{"compound": "AgCd2GaTe4", "space_group": "I-42m", "method": "PBEsol", "volume [Å³/atom]": 32.0}
{"compound": "C11H17NO3", "space_group": "P1", "system": "+1.5% axial strain along [001] at fixed cross-section", "method": "rVV10", "remark": "doubtful", "electron effective mass [m_e]": 5.17}
{"compound": "ditungsten nitride", "space_group": "P-31m", "system": "constrained to the Cr2N lattice", "method": "r2SCAN", "mean distance to the nearest neighbour [Å]": 1.908, "mean distance from the W site to its 3 nearest neighbours [Å]": 1.927}
{"compound": "ScAg2O4", "space_group": "I41/a", "system": "-0.75% uniaxial strain along [001]", "method": "LDA", "remark": "doubtful: the average over energy may be far from the value at the Fermi level itself, and can even change the other way", "density of states within about 0.4 eV of the Fermi level [states/eV per atom]": 0.509}
{"compound": "chromium disulfide", "space_group": "Fd-3m", "method": "LDA", "remark": "doubtful: it includes the strain energy of another functional's geometry", "formation energy [eV/atom]": -0.61}
{"compound": "ordered Ga0.4Sc0.6N", "space_group": "C2/m", "system": "ε_biax = +3% in the (010) plane, all other strains zero", "method": "PBEsol", "calculated smallest direct gap [eV]": 1.591}
{"compound": "Rh4PdNi", "space_group": "Amm2", "system": "constrained to the Co4PdNi lattice", "method": "PBEsol", "density of states within about 0.2 eV of the Fermi level [states/eV per atom]": 1.460}
{"compound": "In3Ga5P6As2", "space_group": "R3m", "method": "PBEsol", "remark": "doubtful: the gap is so narrow that the bands may be inverted", "hole mass (harmonic mean over directions) [m_e]": 0.174}
{"compound": "MnWCr10", "space_group": "P-1", "method": "r2SCAN", "formation energy [eV/atom]": 0.30}
{"compound": "Bi2SeO6", "space_group": "Cmce", "method": "r2SCAN", "formation energy [eV/atom]": -0.98}
{"compound": "NdAuIn3", "space_group": "I4mm", "system": "constrained to the NdCuIn3 lattice", "method": "r2SCAN", "density of states within about 0.2 eV of the Fermi level [states/eV per atom]": 1.088, "spin polarisation near the Fermi level [%]": 70.75, "largest spin moment on one atom [μB]": 2.957}
{"compound": "SrBi2S4", "space_group": "Cmcm", "method": "LDA", "calculated smallest direct gap [eV]": 0.878}
{"compound": "CrPd2O6", "space_group": "C2/m", "system": "spins ferromagnetic", "method": "LDA+U", "largest spin moment on one atom [μB]": 2.334}
{"compound": "Pb3Be3S2Se4", "space_group": "Cm", "system": "uniaxial strain ε = -0.75% along [010]", "method": "GLLB-SC", "hole mass (harmonic mean over directions) [m_e]": 0.661}
{"compound": "Pd2CuGe", "space_group": "Fm-3m", "method": "SevenNet-l3i5 (machine-learned potential)", "shear modulus (Hill average) [GPa]": 14.83, "Young's modulus (Hill average) [GPa]": 43.03, "elastic constant C11 [GPa]": 145.8, "elastic constant C12 [GPa]": 144.8, "elastic constant C44 [GPa]": 46.95, "Poisson's ratio (Hill average)": 0.451}
{"compound": "In2Zr2Se3S3", "space_group": "Pm", "method": "r2SCAN", "volume [Å³/atom]": 24.7}
{"compound": "GaScB2N4", "space_group": "I-4m2", "method": "r²SCANh", "calculated smallest direct gap [eV]": 1.915}
{"compound": "wurtzite zinc(II) sulfide", "space_group": "P63mc", "system": "-1.5% (11-20) biaxial strain", "method": "PBEsol", "remark": "without LO-TO splitting", "highest zone-center phonon [cm-1]": 349, "experiment": "unstrained ZnS (F-43m): highest zone-centre phonon 276.9 cm⁻¹ (inelastic neutron scattering at room temperature)"}
{"compound": "Hf3GeO8", "space_group": "I-42m", "system": "constrained to the Hf3SiO8 lattice", "method": "HSE06", "calculated smallest direct gap [eV]": 6.694, "shear modulus (Hill average) [GPa]": 64.84, "Young's modulus (Hill average) [GPa]": 179.1, "elastic constant C11 [GPa]": 436.0, "elastic constant C12 [GPa]": 238.5, "elastic constant C13 [GPa]": 138.2}
{"compound": "CsUAuTe3", "space_group": "Cmcm", "system": "+2.4% (010) biaxial strain", "method": "HSEsol", "magnetic moment [μB/atom]": 0.33}
{"compound": "Fe3CoPt4", "space_group": "C2/m", "method": "MACE-MPA-0 (machine-learned potential)", "bulk modulus [GPa]": 213}
{"compound": "Ni6NAsBi2", "space_group": "Fm-3m", "method": "r2SCAN", "density [g/cm³]": 9.761, "mean distance to the nearest neighbour [Å]": 2.129, "lattice constant a [Å]": 8.361, "mean distance from the Ni site to its first shell of neighbours [Å]": 1.863}
{"compound": "V2MoNi", "space_group": "P4/mmm", "system": "under 3 GPa pressure", "method": "WC", "remark": "doubtful", "mean Fermi velocity [10⁵ m/s]": 2.431}
{"compound": "CsAlSe2O8", "space_group": "P-3m1", "system": "at 8 GPa", "method": "HSE06", "onset of strong absorption (10 per μm) [eV]": 6.746, "reflectance at 589 nm [%]": 6.313, "refractive index at 589 nm": 1.671, "extinction coefficient at 589 nm": 0.000, "refractive index at 193 nm": 1.965, "extinction coefficient at 193 nm": 0.025}
{"compound": "K2GeCl6", "space_group": "I4/m", "method": "r2SCAN", "elastic constant C33 [GPa]": 20.08, "elastic constant C44 [GPa]": 8.00, "Poisson's ratio (Hill average)": 0.319, "longitudinal speed of sound in a polycrystal [km/s]": 3.170, "transverse speed of sound in a polycrystal [km/s]": 1.635, "elastic Debye temperature [K]": 184.2}
{"compound": "C10H6Al2F4N4", "space_group": "C2/m", "method": "rVV10", "bulk modulus [GPa]": 14}
{"compound": "Ga4Al4Sb5As3", "space_group": "P3m1", "method": "PET-OMat-S (machine-learned potential)", "lowest optical phonon at the zone centre (negative if imaginary) [cm⁻¹]": 24.18}
{"compound": "AlYCu2", "space_group": "Fm-3m", "method": "OFR2", "formation energy [eV/atom]": -0.35}
{"compound": "tungsten tetrabromide oxide", "space_group": "I4", "method": "optPBE-vdW", "volume [Å³/atom]": 27.9}
{"compound": "C6Al2Cl10N2S4", "space_group": "P-1", "system": "under 0.5 GPa pressure", "method": "r²SCAN+D4", "calculated band gap [eV]": 0.91}
{"compound": "Mg2LaRh", "space_group": "Cmcm", "method": "PBEsol", "formation energy [eV/atom]": -0.43}
{"compound": "RuCo2Ni2Si10", "space_group": "R3m", "system": "-3.6% (0001) biaxial strain", "method": "vdW-DF-C09", "density of states within about 0.4 eV of the Fermi level [states/eV per atom]": 0.259}